{"formula": "vacancy-ordered double perovskite cesium hexachlorotitanate", "xc": "HSEsol", "V/N [Å^3/atom]": 29.9, "expt.": "volume 29.64 Å³/atom (diffraction)"}
{"formula": "BaMgSiS4", "sg": "P-42m, tetragonal", "xc": "r2SCAN+rVV10", "V/N [Å^3/atom]": 25.6}
{"formula": "Y2Co3Zn14", "sg": "R-3m, rhombohedral", "xc": "DFT-PBE", "V/N [Å^3/atom]": 15.2}
{"formula": "As2Se2S", "sg": "R-3m, rhombohedral", "xc": "r2SCAN+rVV10", "V/N [Å^3/atom]": 22.1}
{"formula": "Cs2HfS3", "sg": "C2/m, monoclinic", "xc": "DFT (r2SCAN)", "V/N [Å^3/atom]": 38.0}
{"formula": "potassium trichloride (KCl3)", "sg": "C2/m, monoclinic", "xc": "DFT (r2SCAN)", "V/N [Å^3/atom]": 34.0}
{"formula": "ThBi2", "sg": "P4/nmm, tetragonal", "xc": "r2SCAN+rVV10", "V/N [Å^3/atom]": 31.7, "expt.": "volume 31.27 Å³/atom (diffraction)"}
{"formula": "BaMgZnAs2", "sg": "Cmme, orthorhombic", "xc": "DFT (r2SCAN)", "V/N [Å^3/atom]": 24.5}
{"formula": "CoPdCl4", "sg": "P2/m, monoclinic", "xc": "r2SCAN+U", "V/N [Å^3/atom]": 22.7}
{"formula": "ZnMn3Te4", "sg": "I-42m", "xc": "DFT (r2SCAN)", "V/N [Å^3/atom]": 30.7}
{"formula": "CaMgPt2As2", "sg": "P6_3/mmc, hexagonal", "xc": "DFT-PBE", "V/N [Å^3/atom]": 19.5}
{"formula": "Cs2TlYF6", "sg": "Fm-3m, cubic", "xc": "hybrid DFT (HSE06)", "V/N [Å^3/atom]": 23.1}